Na3CuO2 [R-3c], Pt substituting for Cu, 1 in 4 / GGA-PBE / net spin moment of the cell: 1 μB / largest spin moment on one atom: 0.535 μB
rock-salt titanium nitride / GFN1-xTB (tight binding) / bulk modulus: 237 GPa; vs measured: bulk modulus = 318 GPa (rock-salt)
TiGeSi(010) [Imm2], 3.5 Å thin film / MACE-MPA-0 (machine-learned potential) (remark: doubtful) / surface energy: 1.16 J/m²
alpha-PbO2-type germanium dioxide [Pbcn], neutral O monovacancy, 24-atom simulation cell, O-rich chemical potentials / SevenNet-0 (machine-learned potential) / formation energy: 4.43 eV
CrB [Cmcm], neutral Cr vacancy, 24-atom cell, Cr-rich / MACE-MPA-0 (machine-learned potential) / formation energy: 2.93 eV
ordered In0.25Ga0.75P0.25Sb0.75 [Cm] / GGA-PBEsol / density: 5.393 g/cm³ / mean distance to the nearest neighbour: 2.534 Å / lattice constant a: 14.25 Å / lattice constant b: 4.266 Å / lattice constant c: 7.405 Å / β of the conventional cell: 99.97 °
bcc niobium(110), 9.2 Å thin film / GGA-PBEsol / mean distance to the nearest neighbour: 2.744 Å / distance between the film's outermost nuclei: 6.751 Å / shortest distance between two atoms: 2.744 Å
ordered MoS0.75Se0.5Te0.75 [Cm], Sb incorporated on the Te sublattice (site 3 of 3), sublattice concentration 1/6 / PET-MAD-S 1.6+D3(BJ) (machine-learned potential) / substitution energy: 0.60 eV
löllingite (iron diarsenide) / rev-vdW-DF2 / volume: 15.5 Å³ per atom; vs measured: volume = 15.19 Å³/atom (diffraction)
SnC [P63mc], (10-10) surface, 9.2 Å film, hydrogen-capped / GGA-PBE / calculated smallest direct gap: 1.764 eV
alpha-alumina, Ti incorporated on the Al sublattice, sublattice concentration 1/16 / mBJ / net spin moment of the cell: 1 μB / largest spin moment on one atom: 0.897 μB
ordered Hf0.6Zr0.4N [C2/m], Ta incorporated on the Zr sublattice, sublattice concentration 1/6 / GGA-PBE (remark: doubtful) / substitution energy: 1.79 eV
Li4CuAgAu2O4 [Fmm2] / GGA-PBEsol (remark: doubtful) / hole mass (harmonic mean over directions): 2.707 m_e
InAl2AsBi2 [Cm] / GGA-PBE / volume: 31.6 Å³ per atom
ordered Ta0.5Nb0.5P [Cm] / GGA-PBE / lattice constant a: 11.91 Å / lattice constant b: 3.340 Å / lattice constant c: 6.678 Å / β of the conventional cell: 106.3 °
Bi2O2Te (bismuth oxytelluride) [I4/mmm], (101) surface plane, 7.7 Å thin film / r2SCAN meta-GGA / electron affinity: 3.18 eV